According to PBE, a neutral magnesium-site vacancy in SrMg2N2 (P-3m1, trigonal) (30-atom cell) (remark: doubtful: the moment doesn't fit the electron count, so bands are partly filled on this k-mesh) has a total spin magnetic moment of the cell of 1.704 μB and a highest spin moment of any atom of 0.248 μB.
According to PET-OMat-S (machine-learned potential), MnNi4 (I4/mmm, tetragonal) has a Hill-averaged shear modulus GH of 93.77 GPa, a modulus of elasticity (Hill average) of 222.1 GPa, a c11 of 254.2 GPa, a c12 of -16.09 GPa, a c13 of 93.03 GPa and a c33 of 228.2 GPa. As measured, MnNi4 (alloy, Fm-3m) has a Young's modulus of 191 GPa (nanoindentation).
According to PBEsol, ordered MgS0.6Se0.4 (010) (Cm, monoclinic) (6.1 Å film) has a CBM depth below vacuum of 3.19 eV.
According to PBEsol, Li4CaMgSi2 (R3m, rhombohedral) has a lowest zone-center optical phonon frequency (negative if imaginary) of 117.3 cm-1.
At the AM05 level, Cs2H4AsPO8 (Pm, monoclinic) shows an electron band mass of 0.59 m_e.
At the PET-OMat-S (machine-learned potential) level, RuRh5 (C2/m, monoclinic) shows a lowest zone-center optical phonon frequency (negative if imaginary) of 124.9 cm-1.
At the PBEsol level, HfTiV2O8 (Immm, orthorhombic) shows a net magnetic moment μ of 0.17 μB/atom.
At the PBE+D3(BJ) level, rutile tin(IV) oxide (001) (8.0 Å film) shows a calculated minimum direct band gap of 0.548 eV. In experiments on bulk SnO2 (tetragonal, P42/mnm), the band gap is 3.6 eV.